Formula	Symmetry	Functional	V/N [Å3/atom]	experiment
Ti2TaSn	Fm-3m	r2SCAN meta-GGA	17.8	-
Pr2Ga	Pnma, No. 62	r2SCAN meta-GGA	28.9	volume 28.10 Å³/atom (diffraction)
ScSeS	Pnma	r²SCAN+rVV10	23.3	-
NaPt3O6	Cmmm, No. 65	r2SCAN meta-GGA	11.6	-
tetragonal antiperovskite Cr3AsN	-	r2SCAN meta-GGA	11.9	volume 11.59 Å³/atom (diffraction)
SnGeO4	P-421m, No. 113	r2SCAN meta-GGA	10.7	-
NaTiSe2	R-3m, No. 166	r2SCAN meta-GGA	21.2	-
Heusler Fe2MnSi	-	r2SCAN meta-GGA	10.8	volume 10.92 Å³/atom (diffraction)
PdInSb	F-43m	r²SCAN+rVV10	22.3	-
Ti2MoTl	P4/mmm, No. 123	r2SCAN meta-GGA	17.6	-
Mn2Co3Al	Cmmm, No. 65	r2SCAN meta-GGA	11.4	-
Ba2TiS4	Pnma, No. 62	r²SCAN+rVV10	27.2	volume 27.27 Å³/atom (diffraction)
Zr3Te4	Cmmm, No. 65	r2SCAN meta-GGA	27.7	-
β-nickel oxalate	-	r²SCAN+U	9.8	-
Ti4TaB6	Amm2	r2SCAN meta-GGA	10.1	-
Hg3CdS4	P-43m, No. 215	r²SCAN+rVV10	25.5	-
BaAg6As2	P4/mmm	r2SCAN meta-GGA	21.1	-
Ti6C3O2	C2/m	r2SCAN meta-GGA	10.8	-
SrV8O20	P1, No. 1	r²SCAN+U	13.7	-
Ba2CuGeSi2	Fmmm, No. 69	r2SCAN meta-GGA	25.7	-
In2SbAs	P-4m2, No. 115	r²SCAN+rVV10	31.3	-
NbMo5	Cmmm, No. 65	r2SCAN meta-GGA	16.0	-
kaolinite Al2Si2O5(OH)4	-	r²SCAN+rVV10	9.5	volume 9.67 Å³/atom (2 K, diffraction)
MgMnTi2O6	R3, No. 146	r²SCAN+U	10.6	-
Ti5TaN6	P63/mmc, No. 194	r2SCAN meta-GGA	9.7	-
Gd3TlC	Pm-3m	r2SCAN meta-GGA	24.6	-
V2O3(SO4)2	C2/c, No. 15	r²SCAN+rVV10	11.9	V2O3(SO4)2 (P21/c): volume 13.47 Å³/atom (diffraction)
CuZn2GaTe4	I-42m, No. 121	HSE06+D3	26.9	-
ZrTaN3	Pnma	r2SCAN meta-GGA	10.7	-
pinchite (Hg5O4Cl2)	-	r²SCAN+rVV10	18.8	volume 18.49 Å³/atom (diffraction)
Sc4FeAl3	Im-3m, No. 229	r2SCAN meta-GGA	18.7	-
Hg2ZnTe3	Cc, No. 9	r²SCAN+rVV10	32.3	-